crystal & symmetry & case & observed & functional & calculated VBM–CBM gap [eV] \\
\hline
CdBi4Te7 & P-3m1 & fixed GeBi4Te7 cell & - & HSE06@PBE & 0.59 \\
sodium chloride (NaCl) & P6_3/mmc & wurtzite-type initial configuration & NaCl (Fm-3m): band gap 8.6 eV (298 K) & PBE0@PBE & 6.79 \\
CsAu & Pm-3m & -2.25% uniaxial strain along [111] & unstrained CsAu (Pm-3m): optical gap 2.6 eV (optical absorption) & HSE06 & 0.91 \\
SrCaRu2O6 & I-42m & -2.4% biaxial strain in the (001) plane, other dimensions held & - & PBEsol & 0.00 \\
ordered Mg2Ge0.5Si0.5O4 & P3m1 & biaxial ε∥ = -1.5%, (0001) plane & - & PBE & 3.88 \\
ordered Hf0.25Zr0.75Se2 & Pmmm & - & - & PBEsol & 0.00 \\
ordered MnGa0.5Al0.5 & Pmmm & nonmagnetic calculation & - & LDA & 0.00 \\
ordered Hg0.5Zn0.5Se & P3m1 & 0.5 GPa & - & r2SCAN0 & 1.20 \\
W2Ni3Co3 & Amm2 & - & - & WC & 0.00 \\
LuScSi2O7 & C2 & uniaxially strained by -1.5% along [100] & - & LAK & 5.36 \\
ordered WS0.5Se1.5 & P-6m2 & uniaxially strained by -3% along [11-20] & - & HSE06@PBE & 0.98 \\
ordered Ge0.5Si0.5O2 & P2_1/c & - & - & HSE06@PBE & 4.56 \\
Ag3Au3Sb2 & R3m & - & - & PBEsol & 0.00 \\
Pb3SnI8 & P3m1 & - & - & r²SCAN & 2.31 \\
BaAu5 & P6/mmm & +4.5% uniaxial strain along [1-100], other dimensions held & unstrained BaAu5 (P6/mmm): band gap 0 eV (a metal, no gap) & r²SCAN & 0.00 \\
hexagonal yttrium orthoaluminate & - & - & - & GW (G0W0@PBE) & 5.58 \\
Hf3Ge3N8 & R-3m & - & - & HSE06+D3(BJ) & 0.57 \\
Re2O4Cl5 & P1 & biaxially strained by +1.5% in the (001) plane, cell otherwise fixed & - & HSE06@PBE & 2.08 \\
cubic potassium hexachlorotellurate & - & - & - & GW (G0W0@PBE) & 4.03 \\
SnSSe & P2/m & uniaxially strained by +2% along [001] & SnSSe (alloy, P-3m1): band gap 1.59 eV (nanostructure, diffuse reflectance) & B3LYP & 1.72 \\
ordered Hg0.25Mg0.75S0.5Se0.5 & P3m1 & biaxially strained by -3% in the (11-20) plane, cell otherwise fixed & - & HSE06@PBE & 2.21 \\
KY3S3TeSe & P-6 & - & - & HSE06@PBE & 1.83 \\
CuCo4InS8 & F-43m & 4 GPa & - & HSE06 & 1.41 \\
ScAlGa2O6 & R3 & - & - & HSE06 & 5.55 \\
PtVGeSi & Pm & -3% biaxial strain in the (001) plane & - & PBEsol & 0.00 \\
Zr4Pb4C5Ge3 & P3m1 & - & - & LDA & 0.00 \\
ordered HgSe0.5S0.5 & P-4m2 & biaxial ε∥ = -3.6%, (100) plane & - & rSCAN & 0.00 \\
calcium stannate (CaSnO3) & R-3 & uniaxially strained by +1% along [0001] & unstrained CaSnO3 (R-3): band gap 4.4 eV (powder, optical absorption) & HSE06@PBE & 4.73 \\
LaY2LuO6 & Pm & +4.5% shear strain between [001] and [010] & - & PBEsol & 3.92 \\
BiSbSeTe2 & R3m & +2.4% uniaxial strain along [0001] & - & GW (G0W0@PBEsol) & 0.18 \\
ordered MoSe0.75Te1.25 & Pm & 8 GPa & - & r2SCAN+D3(BJ) & 0.00 \\
ordered Sn0.125Ge0.75Si0.125 & Cm & biaxial ε∥ = -3%, (001) plane & - & LAK & 0.00 \\